Calculated properties

Neutral interstitial Sc in BiSc2SbTe6 [Cm, no. 8] (30-atom cell) was studied in DFT (LDA) (remark: doubtful), where its computed largest gap near E_F equals 0.463 eV. Within SCAN+rVV10, the (100) surface of Zr2Rh2Ag [P4/mbm] (3.7 Å film) (remark: doubtful: it includes the strain energy of another functional's geometry) is found to have a surface energy γ of 2.13 J m-2. Sb substituting for P in HfZrAsP [P63mc] (1 in 8) was studied in WC, where its N(E) within ~0.4 eV of E_F equals 0.299 states/eV per atom. Within DFT (r2SCAN), a neutral Sc vacancy in Sc2SeS [P63/mmc] (32-atom cell) (remark: doubtful: the average over energy may be far from the value at the Fermi level itself, and can even change the other way) is found to have a N(E) within ~0.4 eV of E_F of 0.407 states/eV per atom. Sb substituting for Sn in SrSnO3 [R-3c] (1 in 8) was studied in WC (remark: doubtful: it includes the strain energy of another functional's geometry), where its substitution energy equals 1.34 eV. GaInAsSb [P1, no. 1] was studied in DFT (r2SCAN), where its computed ε(lowest unoccupied) − ε(highest occupied) equals 0.000 eV. ZnLaPS [R-3m, no. 166] was studied in DFT (r2SCAN), where its electron effective mass m* equals 0.22 m_0. Within r2SCAN+D4, Cu5Mg [R32, no. 155] is found to have a N(E) within ~0.4 eV of E_F of 0.296 states/eV per atom. When Nb5Te4 (I4/m) is measured, the volume is 21.63 Å³/atom (diffraction). Within hybrid DFT (HSE06), Nb5Te4 [I4/m, no. 87] is found to have a mean atomic volume of 21.6 Å³ per atom. Al2NiB2 [P4/mbm, no. 127] was studied in DFT-PBEsol, where its mean atomic volume equals 9.6 Å³ per atom. An Al-for-Si substitution in Mo2LaSi2C [P4/mmm, no. 123] (1 in 8) was studied in HSEsol, where its N(E) within ~0.4 eV of E_F equals 0.339 states/eV per atom. Within r2SCAN+rVV10, the Ni3La2Si2 (001) surface [C2/m, no. 12] (5.9 Å film) (remark: doubtful: it includes the strain energy of another functional's geometry) is found to have a surface energy γ of 1.68 J m-2.